First-principles data

| compound | space group | case | theory | remark | ionisation energy [eV] | expt. |
|---|---|---|---|---|---|---|
| Na4MgTe2Cl2 | I4/mmm | (100) surface, 8.8 Å film | DFT-PBE | - | 4.31 | - |
| Ge2N2O | Cmc21 | (010) surface, 11.6 Å film | HSE06@PBE | - | 7.51 | - |
| PbMgO₂ | #99 | sheet, 1 ML | rev-vdW-DF2 | doubtful | 4.49 | - |
| (100) ordered Mg₀.₆Zn₀.₄O surface | #12 | 4.3 Å thick | DFT (LDA) | - | 4.27 | - |
| (010) dizinc stannate surface | #55 | 4.9 Å thick | DFT-r2SCAN | - | 6.32 | Zn2SnO4 (Fd-3m): ionisation energy 7.94 eV |
| 1T-hafnium(IV) selenide | #164 | sheet, 3 ML | DFT (LDA) | - | 5.67 | - |
| α-stannous oxide | #129 | sheet, 1 ML | vdW-DF-cx | - | 5.21 | SnO (P4/nmm): ionisation energy 4.65 eV (film, p-type, measured in air, photoelectron spectroscopy in air) |
| α-MgH2 | P42/mnm | (100) surface, 11.2 Å film | r2SCAN+D3(BJ)-ATM | - | 6.36 | - |
| Mo₃S₄Se₂ | #8 | sheet, 1 ML | DFT (LDA) | - | 5.77 | - |
| rock-salt BaSe | Fm-3m | (001) surface, 16.7 Å film | PBE0@PBE | - | 5.24 | BaSe (cubic, Fm-3m): ionisation energy 4.7 eV (298 K, photoelectric threshold) |
| (11-20) YKS₂ surface | #166 | 8.1 Å thick | DFT-PBE | - | 4.71 | - |
| (001) titania-II surface | - | 9.8 Å thick | DFT-PBEsol | - | 7.01 | TiO2 (P42/mnm): ionisation energy 7.36 eV (single crystal, (001) face, photoelectron spectroscopy) |
| (11-20) ordered AlP₀.₆As₀.₄ surface | #160 | 3.9 Å thick | DFT-r2SCAN | - | 6.13 | - |
| 1T-SnSSe | - | sheet, 2 ML | DFT (LDA) | doubtful | 6.07 | - |
| 3R-MoSSe | - | sheet, 1 ML | r2SCAN+rVV10 | doubtful | 5.51 | - |
| (11-20) ordered HgS₀.₅Se₀.₅ surface | #156 | 4.3 Å thick | RPBE | - | 5.33 | - |
| (11-20) AlGa₂NP₂ surface | #156 | 5.5 Å thick | PBE+D3(BJ) | - | 5.28 | - |
| BiSbSeTe₂ | #160 | sheet, 3 ML | PBE+D3(BJ) | doubtful | 4.75 | - |
| In6Se5S | Cm | sheet, 1 layer | PBE0@PBE | doubtful | 6.84 | - |
| Sn4S7Se | Pm | sheet, 1 layer | PBE+D3(BJ) | doubtful | 6.61 | - |
| (110) CsCl-type rubidium chloride surface | - | 11.0 Å thick | LAK | - | 5.87 | - |
| (11-20) ordered Mg₀.₅Cd₀.₅S surface | #156 | 12.2 Å thick | r2SCAN+rVV10 | - | 6.52 | - |
| In2TeSe | R3m | sheet, 3 layers | HSE06@PBE | doubtful | 5.10 | - |
| germanium(IV) sulfide | #137 | sheet, 2 ML | PBE+D3(BJ) | - | 5.64 | - |
| shcherbinaite (vanadia) | - | (010) slab, 17.5 Å thick | DFT-PBEsol | - | 6.66 | - |
| Ga2TeSe | P3m1 | sheet, 3 layers | DFT (LDA) | doubtful | 5.41 | - |
| (010) ordered Hf₀.₅Ti₀.₅O₂ surface | #7 | 15.8 Å thick | DFT-PBEsol | - | 7.94 | - |
| Cd5SeTe4 | R3m | (010) surface, 6.8 Å film | DFT-PBE | - | 5.19 | - |
| (11-20) ordered ZnS₀.₂₅Se₀.₅Te₀.₂₅ surface | #156 | 8.2 Å thick | DFT-PBEsol | - | 5.63 | - |
| (010) SnBaS₂ surface | #14 | 6.2 Å thick | DFT-PBE | - | 3.94 | - |
| lithium chloride | - | (10-10) film, t ≈ 14 Å, outermost Cl atoms replaced with I | revPBE+D3(BJ) | - | 5.43 | - |
| Mo₂WS₆ | #8 | sheet, 2 ML | PBE+D3(BJ) | doubtful | 5.30 | - |